{"compound": "FeCo7", "space_group": "No. 35", "system": "uniaxial strain ε = -2% along [010]", "method": "MACE-MPA-0 (machine-learned potential)", "volume [Å³ per atom]": 11}
{"compound": "CaZnSeTe", "space_group": "No. 160", "method": "GGA-PBEsol", "volume [Å³ per atom]": 31}
{"compound": "Ge5S2Se3", "space_group": "No. 12", "method": "GGA-PBEsol", "volume [Å³ per atom]": 20}
{"compound": "Ag2Se", "space_group": "No. 14", "method": "PET-OMat-S (machine-learned potential)", "volume [Å³ per atom]": 22, "expt.": "Ag2Se (P212121): volume 19.80 Å³/atom (diffraction)"}